HSE06 hybrid DFT gives Cd-site Hg in Ag2CdO4 (#15) (on 1 of 4 sublattice sites) a lattice parameter along the a axis of 5.925 angstrom, a unit-cell parameter c of 9.998 angstrom, an average bond length at the dopant site (8 nearest neighbors) of 2.507 angstrom and a volume change per atom of 0.822 %.
r2SCAN meta-GGA predicts that Sr2PdNi3As4 (#115) has a lattice parameter along the a axis of 4.286 angstrom and a unit-cell parameter c of 9.695 angstrom.
r2SCAN meta-GGA gives Te-site I (site 1 of 2) in Sc8SiAs3Te4 (#166) (on 1 of 8 sublattice sites) a lattice parameter along the a axis of 7.977 angstrom, a unit-cell parameter c of 20.13 angstrom, an average bond length at the dopant site (6 nearest neighbors) of 3.135 angstrom and a volume change per atom of 0.640 %.
r2SCAN meta-GGA gives Zr4InSiC2 (#187) a lattice parameter along the a axis of 3.345 angstrom and a unit-cell parameter c of 14.29 angstrom.
r2SCAN meta-GGA gives Sr2CrN3 (#2) a lattice parameter along the a axis of 5.716 angstrom, a b-axis lattice constant of 5.952 angstrom and a unit-cell parameter c of 6.644 angstrom. Measurements on it find a = 5.718, b = 5.954, c = 6.659 Å (single crystal, 173 K, single-crystal X-ray diffraction, on the paper's own axes).
r2SCAN meta-GGA gives HfTaGaC (#164) a lattice parameter along the a axis of 3.196 angstrom and a unit-cell parameter c of 13.68 angstrom.
r2SCAN meta-GGA predicts that Ru at a substitutional site in Al (#139) (with 1.56% ruthenium) has a lattice parameter along the a axis of 2.815 angstrom, a unit-cell parameter c of 3.989 angstrom, an average bond length at the dopant site (12 nearest neighbors) of 2.745 angstrom and a volume change per atom of -0.670 %.
DFT (PBEsol) gives In-site Ge in Ti2Ir2Co2ZnIn (#115) (on 1 of 4 sublattice sites) a lattice parameter along the a axis of 4.264 angstrom, a unit-cell parameter c of 6.009 angstrom, an average bond length at the dopant site (8 nearest neighbors) of 2.563 angstrom and a volume change per atom of -1.168 %.